- hexagonal gallium(III) nitride, (11-20) plane strained biaxially by +1.2%: r2SCAN meta-GGA volume per atom 12 Å3/atom; vs experimental value: unstrained GaN (P63mc): volume 11.52 Å³/atom (diffraction)